Simulation summary

crystal	space group	system	functional	calculated energy gap [eV]	lab value
GeI$_2$	No. 186	two-dimensional crystal, number of layers: 2	HSEsol	2.66	bulk GeI2 (P-3m1): band gap = 2.59 eV (optical measurement)
In3AlAs2Sb2	P3m1	(11-20) surface, 6.6 Å film	HISS+SOC	1.39	-
Al$_2$B$_6$P$_2$Sb$_5$As	No. 8	-	HSE06 hybrid DFT	0.00	-
YFePdSi$_2$	No. 119	(100) surface, t$_{film}$ = 11.8 Å	DFT (PBEsol)	0.00	-
wolframite-type ScNbO$_4$	No. 13	(110) surface, t$_{film}$ = 7.3 Å	HSE06 hybrid DFT	4.61	bulk ScNbO4 (monoclinic wolframite-type, P2/c): band gap = 4.8 eV (powder, UV-vis diffuse reflectance)
MgPd5Al4	P4/mmm	(101) surface, 8.9 Å film	r2SCAN meta-GGA	0.00	-
CaAlSiH	No. 156	(11$\bar{2}$0) surface, t$_{film}$ = 4.1 Å	DFT (PBEsol)	0.27	-
Pd$_2$TeSe$_6$	No. 162	(11$\bar{2}$0) surface, t$_{film}$ = 13.4 Å	HSE12s	0.61	-
Al$_3$GaS$_4$I$_4$	No. 8	-	HSE06+D3(BJ)	2.06	-
TaPtS$_2$Se$_2$	No. 8	two-dimensional crystal, number of layers: 3	HSE12s	0.00	-
Al$_5$InGa$_2$Sb$_4$As$_4$	No. 1	-	HSE06 hybrid DFT	0.63	-
Zr$_8$Bi	No. 139	(001) surface, t$_{film}$ = 4.2 Å	HSE06 hybrid DFT	0.00	-